Computed values

## LaPdSn$_3$ (space group I4mm, no. 107)
r²SCAN results
average volume per atom: 25.7 Å3/atom

## Pr$_4$SnBi$_2$ (space group I-42d, no. 122)
r2SCAN+rVV10 results
average volume per atom: 32.5 Å3/atom

## Zr$_2$Ir$_3$In$_2$ (space group R3m, no. 160)
r²SCAN results
average volume per atom: 18.9 Å3/atom

## NbAu (space group Cmme)
r²SCAN results
average volume per atom: 17.6 Å3/atom

## zincblende BePo
r²SCAN results
average volume per atom: 25.6 Å3/atom

## HfTiC$_2$ (space group R-3m, no. 166)
r²SCAN results
average volume per atom: 11.3 Å3/atom

## CuNi3O6 (space group P-1)
r²SCAN results
average volume per atom: 10.2 Å3/atom

## Cu$_2$MgSnTe$_4$ (space group I-4, no. 82)
r2SCAN+rVV10 results
average volume per atom: 29.5 Å3/atom

## Sc$_2$CoSi$_2$ (space group C2/m, no. 12)
r²SCAN results
average volume per atom: 16.1 Å3/atom

## LiSnP (space group R-3m, no. 166)
vdW-DF-cx results
average volume per atom: 20.5 Å3/atom

## PbFCl-type LaSF
r²SCAN results
average volume per atom: 19.1 Å3/atom
experiment: volume 18.96 Å³/atom (diffraction)

## Sm$_{11}$Ni$_4$In$_9$ (space group Cmmm, no. 65)
r²SCAN results
average volume per atom: 24.8 Å3/atom

## AsTeSe$_4$ (space group C2/m, no. 12)
r2SCAN+D4 results
average volume per atom: 25.2 Å3/atom

## Ga$_4$GeAs$_2$Se (space group I-42m, no. 121)
r2SCAN+rVV10 results
average volume per atom: 23.0 Å3/atom

## RbSn$_2$Sb$_2$ (space group C2/m, no. 12)
r2SCAN+rVV10 results
average volume per atom: 34.5 Å3/atom

## Na4CdO3 (space group Cc)
r²SCAN results
average volume per atom: 15.8 Å3/atom

## α-V2O5 (space group Pmmn)
HSEsol results
average volume per atom: 12.7 Å3/atom
experiment: volume 12.65 Å³/atom (diffraction)

## PbFCl-type CaHBr
optB86b-vdW results
average volume per atom: 19.2 Å3/atom
experiment: volume 19.62 Å³/atom (diffraction)

## chalcopyrite BeSiSb2 (space group I-42d)
HSEsol results
average volume per atom: 23.8 Å3/atom

## Bi2Te (space group P-3m1)
r2SCAN+D4 results
average volume per atom: 35.4 Å3/atom

## Hg$_3$In$_2$Se$_6$ (space group R3, no. 146)
r2SCAN+rVV10 results
average volume per atom: 28.8 Å3/atom

## NbNiAs$_2$ (space group Pnma, no. 62)
r²SCAN results
average volume per atom: 15.4 Å3/atom
experiment: volume 15.42 Å³/atom (diffraction)

## Th2N3H (space group P3m1)
HSE06 results
average volume per atom: 14.2 Å3/atom

## Nd2Pt8Si (space group Amm2)
r²SCAN results
average volume per atom: 18.4 Å3/atom

## HfMoC$_2$ (space group P6$_3$/mmc, no. 194)
r²SCAN results
average volume per atom: 11.2 Å3/atom

## L12 TiCo$_3$ (space group Pm-3m, no. 221)
r²SCAN results
average volume per atom: 11.5 Å3/atom
experiment: volume 11.38 Å³/atom (diffraction)

## NaCu$_6$ScO$_8$ (space group Pm-3, no. 200)
r2SCAN+U results
average volume per atom: 10.3 Å3/atom

## Sc2TiO5 (space group Cmc21)
r2SCANh results
average volume per atom: 12.4 Å3/atom

## CdAl$_4$Sb$_4$S (space group Cm, no. 8)
HSE06 results
average volume per atom: 28.4 Å3/atom

## Hf$_3$SiC$_2$ (space group P6$_3$/mmc, no. 194)
rev-vdW-DF2 results
average volume per atom: 14.5 Å3/atom

## Zr$_2$TaC$_2$ (space group C2/m, no. 12)
r²SCAN results
average volume per atom: 14.6 Å3/atom

## YTi$_2$O$_5$ (space group Pmmn, no. 59)
r²SCAN results
average volume per atom: 12.7 Å3/atom